K4OBr2 in I4/mmm, +1% uniaxial strain along [110]
functional: HSE06@PBE
computed band gap: 2.5 eV

NaTlIn2ICl3 in Pm
functional: HSE06
computed band gap: 2.2 eV

Mg2PbZnTe4 in #8
functional: GW (G₀W₀@HSE06)
computed band gap: 1.9 eV

SrCaO4 in C2/m
functional: B1WC
computed band gap: 4.0 eV

SiO2 (silica) in #19
functional: TPSSh
computed band gap: 7.1 eV
measured: SiO2 (phase not stated): band gap = 9.0 eV (indirect)

NbMoF6 in #225
functional: HSE06
computed band gap: 0.0 eV

RuB (ruthenium monoboride) in #71
functional: PBEsol+DMFT
computed band gap: 0.0 eV

hexagonal delafossite ScCuO2, under uniaxial strain of +0.75% in the [0001] direction
functional: r2SCAN
computed band gap: 2.6 eV
measured: unstrained ScCuO2 (3-layer polytype, R-3m): optical gap = 3.88 eV (powder, UV-vis absorption spectra)

GeTiO4 in #5
functional: LDA
computed band gap: 4.0 eV

C10H22MnN4O16P4 in #2, at p = 7.5 GPa
functional: HSE06
computed band gap: 4.5 eV

TeO2Br2 in P4/mmm
functional: HSE06+D3(BJ)
computed band gap: 0.0 eV

PdNi4Cu4In3 in #156, at p = 3 GPa
functional: r2SCAN
computed band gap: 0.0 eV